| compound | symmetry | case | theory | remark | result | experimental value |
|---|---|---|---|---|---|---|
| LiFeC2O6 | R-3, no. 148 | F substitutional on O (FO), substitution level 1/24 | HSE06 hybrid DFT | not the ground state | calculated largest spacing between adjacent energy levels near the Fermi level 1.683 eV; calculated highest occupied to lowest unoccupied eigenvalue gap 0.414 eV; net spin magnetization integrated over the cell 19 μB; largest single-site spin moment (m_max) 4.230 μB | - |
| TlTaSe3 (001) | Pnma, no. 62 | film 7.4 angstroms in thickness | HISS | - | calculated lowest direct bandgap 1.489 eV | - |
| ThRuSi3 | I4mm | - | GGA-PBEsol | - | calculated band-gap energy 0.00 eV | - |
| orthorhombic SiAs2 | Pbam | sheet, 3 layers | PBEsol+D3 | - | calculated band-gap energy 1.04 eV | - |
| SnSi2As4 | P-42m, no. 111 | Bi substitutional on Sn (BiSn), substitution level 1/4 | PET-OMat-S+D3(BJ) (machine-learned potential) | - | substitutional energy 0.90 eV | - |
| Zr2MoAu | P4/mmm, no. 123 | - | PET-OMAD-S (machine-learned potential) | - | average volume per atom 18.7 Å^3/atom | - |
| Pt4Ni3Ga (100) | I4/mmm, no. 139 | film 5.8 angstroms in thickness | HSE12s | doubtful: the cells may be in different spin or electronic states, so their differences needn't come from the stated change | DOS near E_F (about ±0.2 eV) 0.190 states/eV per atom; spin polarization near E_F -8.60 %; largest single-site spin moment (m_max) 1.740 μB | - |
| orthorhombic Cu2ZnGeS4 | - | Fe substitutional on Cu (FeCu), substitution level 1/8 | r2SCAN+rVV10 | doubtful: it includes the strain energy of another functional's geometry | substitutional energy 0.65 eV | - |
| Nb2MoRu4Ag | P4/mmm, no. 123 | neutral Ag monovacancy (VAg), simulation box of 32 atoms | r2SCAN meta-GGA | - | DOS near E_F (about ±0.4 eV) 0.697 states/eV per atom | - |
| Mo3ReS4Se4 | P3m1, no. 156 | I substitutional on Se (ISe) (site 3 of 4), substitution level 1/12 | HSE06+D3(BJ) | - | DOS near E_F (about ±0.4 eV) 0.286 states/eV per atom | - |
| BaMn3As3 | P63/m | (10-10) surface, 15.0 Å film | GGA-PBEsol | doubtful | calculated band-gap energy 0.00 eV | - |
| LaScO3 | P2_1/m, no. 11 | neutral La monovacancy (VLa), simulation box of 30 atoms | HISS | doubtful | calculated largest spacing between adjacent energy levels near the Fermi level 2.902 eV | undoped LaScO3 (Pnma): band gap 6.0 eV (onset of optical conductivity) |
| Na2Li2MgZnTe4 | Cm, no. 8 | - | PBE0 | - | isotropic shear modulus μ (Hill approximation) 13.38 GPa; E_VRH 34.15 GPa; highest Gamma-point phonon wavenumber of the calculated cell 361.1 1/cm; isotropic Poisson ratio (VRH) 0.276; longitudinal sound speed in the polycrystalline material 3.283 km s⁻¹; transverse acoustic velocity v_T in polycrystalline form 1.825 km s⁻¹ | - |
| FeNi2O4 | Fd-3m, no. 227 | - | GGA-PBEsol | doubtful | DOS near E_F (about ±0.4 eV) 0.761 states/eV per atom; largest single-site spin moment (m_max) 0.001 μB; spin polarization near E_F 12.77 % | - |
| V4N2PAs (11-20) | P-6m2, no. 187 | film 4.5 angstroms in thickness | HSE06 hybrid DFT | doubtful: it includes the strain energy of another functional's geometry | surface energy per unit area 1.50 J/m² | - |
| SrMgLaIn (110) | F-43m, no. 216 | film 11.2 angstroms in thickness | r2SCAN meta-GGA | - | surface energy per unit area 0.69 J/m² | - |
| Ru2Ir3Co2 | C2/m | (001) surface, 15.6 Å film | r2SCAN meta-GGA | - | nearest-neighbor distance averaged over all atoms 2.546 angstrom; extent of the slab's atomic coordinates along the surface normal 14.02 angstrom; smallest interatomic separation 2.491 angstrom | - |
| K2MgH4 | I4/mmm | (001) surface, 13.4 Å film | GGA-PBEsol | - | CBM depth below vacuum 0.69 eV | - |
| In3P2As | P6_3mc, no. 186 | neutral antisite P on the As sublattice (PAs), 36-atom host supercell, chemical potentials taken from the elemental phases | r2SCAN meta-GGA | - | E_form 0.00 eV | - |
| Ba3NiN2O | P4/mmm | S substituting for N, 1 in 8 | r2SCAN meta-GGA | doubtful | calculated largest spacing between adjacent energy levels near the Fermi level 0.230 eV | - |
| Ba4SrMg3Si4 | Pm | - | GGA-PBEsol | - | heat of formation -0.37 eV per atom | - |
| hexagonal YGaO3 | P6_3cm, no. 185 | Hf substitutional on Y (HfY) (site 1 of 2), substitution level 1/6 | AM05 | doubtful: it includes the strain energy of another functional's geometry | substitutional energy 1.01 eV | - |
| Ta6FeAlGa | P-6, no. 174 | - | SevenNet-l3i5 (machine-learned potential) | - | bulk modulus K 162 GPa | - |
| Fe3Co5 | P4mm, no. 99 | Ga substitutional on Co (GaCo) (site 1 of 5), substitution level 1/20 | GGA-PBEsol | - | DOS near E_F (about ±0.4 eV) 0.970 states/eV per atom; spin polarization near E_F -57.68 %; net spin magnetization integrated over the cell 62.65 μB; largest single-site spin moment (m_max) 2.719 μB | - |
| WPd3Cu2 | P4/mmm, no. 123 | vanadium substitutional on W, substitution level 1/4 | PET-OMat-S (machine-learned potential) | - | substitutional energy -0.51 eV | - |
| KCO2H (010) | Cmcm, no. 63 | film 10.2 angstroms in thickness | r2SCAN+D3(BJ) | - | calculated lowest direct bandgap 4.335 eV | - |
| delafossite CuGaO2 | R-3m | Mn substituting for Cu, 7.69% Mn | GGA-PBEsol | - | net spin magnetization integrated over the cell 4.074 μB; largest single-site spin moment (m_max) 3.444 μB | - |
| CaHfO3 | Imma, no. 74 | neutral Ca monovacancy (VCa), 30-atom host supercell, chemical potentials taken from the elemental phases | vdW-DF | doubtful: it includes the strain energy of another functional's geometry | E_form 9.20 eV | - |
| L12 TiPt3 | Pm-3m | - | PBEsol+DMFT | - | largest persistent d-electron local moment in the paramagnet 0.081 μB; largest equal-time local magnetic moment of any d shell 1.554 μB | - |
| Ca2Ag4Al5 | Fmmm, no. 69 | Zn substitutional on Al (ZnAl) (site 3 of 3), substitution level 1/15 | HSE06 hybrid DFT | - | substitutional energy -0.04 eV | - |
| Cd2Zn3S4Se | I-4m2 | (100) surface, 7.9 Å film | N12 | - | ionisation energy 5.73 eV | - |
| Ni2InSn | Pmm2, no. 25 | neutral In monovacancy (VIn) (next to 2 In, 6 Ni and 1 Sn), 24-atom host supercell, chemical potentials taken from the elemental phases | SevenNet-0 (machine-learned potential) | - | E_form 1.42 eV | - |